Calculated properties

Calculations on chalcopyrite cadmium silicon arsenide (light: sun, lifetime: 1, gap: HSE06, bands: semilocal) with AMSET (on r2SCAN's bands) yield a mobility of electrons in the cell of 2466.5 cm²/(V s) and a mobility of holes in the cell of 379.2 cm²/(V s).
Calculations on triclinic iridium(III) oxide (P-1, #2) with r2SCAN yield a density of 12.95 g/cm³, an energy above competing phases of 74 meV/atom, a cohesive energy of 5.33 eV/atom and a states at Fermi level of 0.52 per eV per atom.
With r2SCAN+rVV10, we obtain for the (310) surface of PbCrO4 (I41/amd) (no spin) a surface energy of 0.38 J/m².
With r2SCAN+rVV10, we obtain for triclinic Cu2HgO4 (P-1, #2) a volume of 12.7 Å³ per atom.
Calculations on monoclinic ScSb3Te6 (C2/m, #12) with r2SCAN+rVV10 yield a volume of 32.5 Å³ per atom.
Calculations on the orthorhombic Li2Au5Al (041) surface (Pbam, #55) with r2SCAN yield a work function of 4.43 eV.
With r2SCAN+rVV10, we obtain for monoclinic InHfSbS5 (P21/m, #11) a density of 4.95 g/cm³, an energy above competing phases of 28 meV/atom and a cohesive energy of 4.44 eV/atom.
Calculations on monoclinic MoAu3P2 (Pm, #6) with r2SCAN+rVV10 yield a magnetic moment of 0.00 μB per atom.
With r2SCAN, we obtain for rhombohedral Ta2RhZn (R-3m, #166) a density of 13.79 g/cm³, an energy above competing phases of 174 meV/atom, a cohesive energy of 5.92 eV/atom and a states at Fermi level of 0.68 per eV per atom.
Calculations on orthorhombic Sc2CoP (Amm2, #38) with r2SCAN yield a magnetic moment of 0.00 μB per atom.
With r2SCAN+rVV10, we obtain for orthorhombic La3GaP4 (Pmn21, #31) a magnetic moment of 0.00 μB per atom.
Calculations on hexagonal FeInO3 with r2SCAN yield a volume of 11.7 Å³ per atom. Measurements on it find a volume of 11.67 Å³/atom (296 K, diffraction).
With PBEsol, we obtain for fluorite-type PtGa2 a shear modulus of 23 GPa and a Young's modulus of 65 GPa.
With r2SCAN, we obtain for Sc2Pd3PtGa2 (Pmc21) a magnetic moment of 0.00 μB per atom.
With r2SCAN, we obtain for tetragonal Ti3NbGe2 (I4mm, #107) a largest atomic moment of 0.54 μB, a magnetisation of 0.00 T, a size of the spin polarisation at Fermi level of 0.00 % and a lead of parallel spins over the best other order of -15 meV per magnetic atom.
Calculations on triclinic Ni7Fe22O40 (P-1, #2) with r2SCAN+U yield a largest atomic moment of 3.96 μB, a magnetisation of 0.38 T and a lead of parallel spins over the best other order of -227 meV per magnetic atom.
Calculations on Sr3Y2P4 (Cmcm) with r2SCAN yield a formation energy of -1.46 eV per atom.
With r2SCAN, we obtain for zinc blende tin carbide (F-43m, #216) a volume of 16.1 Å³ per atom.
With PBEsol+DMFT at 600 K with a fixed double counting, we obtain for tetragonal LiCa2NiN2 (P42/mnm, #136) (double counting: fixed, bands: pbesol, kelvin: 600) a magnetic ions' share of the states at the poorer edge of the gap by DMFT, taken as 0 if there is no gap or a wide band sets it of 48 %.
Calculations on Cu3CdSbS5 (Pm) with r2SCAN+rVV10 yield a formation energy of -0.35 eV per atom.
Calculations on monoclinic BaYZrPdAu (C2/m, #12) with r2SCAN yield a largest atomic moment of 0.42 μB, a magnetisation of 0.00 T, a size of the spin polarisation at Fermi level of 0.00 % and a lead of parallel spins over the best other order of -15 meV per magnetic atom.
With r2SCAN+rVV10, we obtain for ZrNbMoS5 (Cmcm) a density of 4.90 g/cm³, an energy above competing phases of 32 meV/atom and a cohesive energy of 5.63 eV/atom.
Calculations on monoclinic Au2UTe6 (P21/m, #11) with r2SCAN+rVV10 yield a density of 8.90 g/cm³, an energy above competing phases of 69 meV/atom, a cohesive energy of 3.52 eV/atom and a states at Fermi level of 0.40 per eV per atom.
With r2SCAN, we obtain for triclinic MgZnGeO3 (P-1, #2) a volume of 13.3 Å³ per atom.
Calculations on orthorhombic Zr2TiN4 (Pna21, #33) with r2SCAN yield a magnetic moment of 0.00 μB per atom.
With r2SCAN+rVV10, we obtain for triclinic AgCu2PO4 (P1, #1) a largest atomic moment of 0.71 μB, a magnetisation of 0.01 T, a size of the spin polarisation at Fermi level of 5 % and a lead of parallel spins over the best other order of -9 meV per magnetic atom.
Calculations on tetragonal CaYCo2C2 (P-4m2, #115) with r2SCAN yield a magnetic moment of 0.00 μB per atom.
With r2SCAN, we obtain for tetragonal Fe2RuAl3 (P4/mmm, #123) a density of 6.36 g/cm³, an energy above competing phases of 108 meV/atom, a cohesive energy of 4.79 eV/atom and a states at Fermi level of 0.51 per eV per atom.
Calculations on tetragonal zinc orthotitanate (P4322, #95) with r2SCAN yield a formation energy of -2.36 eV per atom. Experimentally, it has a formation enthalpy of -1649.8 kJ/mol (tetragonal, 298 K).
Calculations on tetragonal Cs4CuGaTe4 (I-4, #82) with r2SCAN+rVV10 yield a density of 3.79 g/cm³ and a cohesive energy of 2.91 eV/atom.
Calculations on CaNbSe3 (R-3) with r2SCAN+rVV10 yield a density of 4.77 g/cm³, an energy above competing phases of 239 meV/atom, a cohesive energy of 4.72 eV/atom and a states at Fermi level of 0.45 per eV per atom.
With r2SCAN, we obtain for Na2Zr2Sb2O (I4/mmm) a volume of 23.1 Å³ per atom.